First-principles data

white tin (Sn), (100) facet, 5.9 Å film
functional: revPBE
work function: 3.79 eV
experiment: work function 4.4 eV ((100) face)

Sr2PdZnSi6(010) (Cm), 6.6 Å film
functional: WC
work function: 3.54 eV

HfTiGe2Si2(100) (C2), 4.4 Å film
functional: DFT-PBEsol
work function: 4.28 eV

ordered Hf0.5Zr0.5N(11-20) (P-6m2), 6.3 Å film
functional: revPBE
work function: 3.09 eV

TiCrP(10-10) (P-62m), 11.0 Å film
functional: DFT (LDA)
remark: doubtful
work function: 4.11 eV

hcp Ru(11-20) (P63/mmc), 8.2 Å film
functional: DFT-PBE
work function: 4.41 eV
experiment: Ru (hcp, P63/mmc): work function 4.71 eV (298 K)

Mg3Zn2O5 (C2/m), (100) surface, 13.1 Å film
functional: DFT-PBE
work function: 5.11 eV

Mo2CSi (Pmn21), (100) surface, 8.9 Å film
functional: DFT-PBEsol
work function: 4.46 eV

In4AlP4Sb (I-4), (100) surface, 4.7 Å film
functional: DFT-PBEsol
work function: 4.25 eV

MnAsS3, sheet
functional: BLYP
remark: not the ground state
work function: 4.88 eV

C54 TiGe2 (Fddd), (100) surface, 3.7 Å film
functional: WC
work function: 4.08 eV

CoCuAl2(100) (Pmn21), 6.2 Å film
functional: DFT-PBE
work function: 4.67 eV

O3-LiMoO2(11-20), 8.3 Å film
functional: DFT-PBEsol
work function: 3.27 eV

RhPd(110) (P4/mmm), 9.6 Å film
functional: DFT-PBE
work function: 5.09 eV

CoCu2(111) (Fm-3m), 9.6 Å film
functional: DFT-PBE
remark: doubtful: the cells may differ in a second way, such as a distortion that only some of them made, so their differences needn't come from the stated change
work function: 4.24 eV

CoFe(001) (Imma), 11.9 Å film
functional: DFT (r2SCAN)
work function: 4.91 eV

NiSn(100) (Pnma), 8.8 Å film
functional: DFT (LDA)
work function: 4.67 eV

6R-TaS2 (R3m), sheet, 2 layers
functional: DFT (r2SCAN)
remark: doubtful
work function: 6.04 eV
experiment: TaS2 (P63/mmc): work function 5.6 eV

TiSi (Cmmm), (010) surface, 10.3 Å film
functional: WC
work function: 3.68 eV

RuNi2Al3 (Cmmm), (100) surface, 6.1 Å film
functional: DFT-PBEsol
work function: 4.87 eV

VPtNi (Pmmm), (110) surface, 8.5 Å film
functional: DFT (r2SCAN)
work function: 5.10 eV

GeSb2Se4, neutral Sb vacancy (site 1 of 2) in a sheet, 28-atom cell
functional: rev-vdW-DF2
remark: doubtful
work function: 5.59 eV

CoNiAl2 (P21), (001) surface, 13.7 Å film
functional: DFT (r2SCAN)
work function: 4.51 eV

Pd2PtCo3O6, (100) film, about 13 Å thick (on the ordered crystal's own axes)
functional: DFT (LDA)
work function: 5.72 eV

CsCl-type TiOs(110), 13.0 Å film
functional: DFT-PBE
work function: 4.64 eV

TiNiSi2(100) (Pmn21), 9.5 Å film
functional: DFT-PBEsol
work function: 4.36 eV

PdSb2(001) (Pa-3), 6.5 Å film
functional: DFT-PBEsol
work function: 4.57 eV

rutile VO2(001) (P42/mnm), 7.0 Å film
functional: DFT-PBEsol
work function: 4.70 eV
experiment: VO2 (P21/c): work function 4.81 eV

Sr2CuO3(100) (Immm), 5.3 Å film
functional: BLYP
work function: 2.07 eV

VOBr (Pmmn), sheet, 1 layer
functional: PBE+D3(BJ)
work function: 4.94 eV

PdFe(11-20) (R-3m), 6.8 Å film
functional: DFT-PBE
work function: 4.40 eV

ordered Hf0.8Zr0.2N(010) (Immm), 4.5 Å film
functional: DFT (r2SCAN)
work function: 2.78 eV